Zn(IO3)2 (P21): theory against experiment

Band gap
- calculated, HSE06: 4.68 eV
- calculated, PBEsol+D3(BJ): 3.26 eV
- calculated, r²SCAN: 3.72 eV
- calculated, r2SCAN+U: 3.72 eV
- calculated, r2SCAN+rVV10: 3.58 eV
- calculated, PBE0@PBE: 5.49 eV
- calculated, PBE0: 5.66 eV
- calculated, r2SCAN+D4: 3.65 eV
- calculated, PBEsol: 2.91 eV
- calculated, r2SCAN+U+rVV10: 3.58 eV
- calculated, G0W0 with spin-orbit coupling: 5.40 eV
- expt.: 3.9 eV (powder, optical absorption edge)

Bulk modulus
- calculated, r2SCAN+U+rVV10: 43.5 GPa
- calculated, r²SCAN: 36.7 GPa
- calculated, r2SCAN+U: 37 GPa
- calculated, r2SCAN+rVV10: 44 GPa
- expt.: 21.6 GPa (powder, high-pressure X-ray diffraction)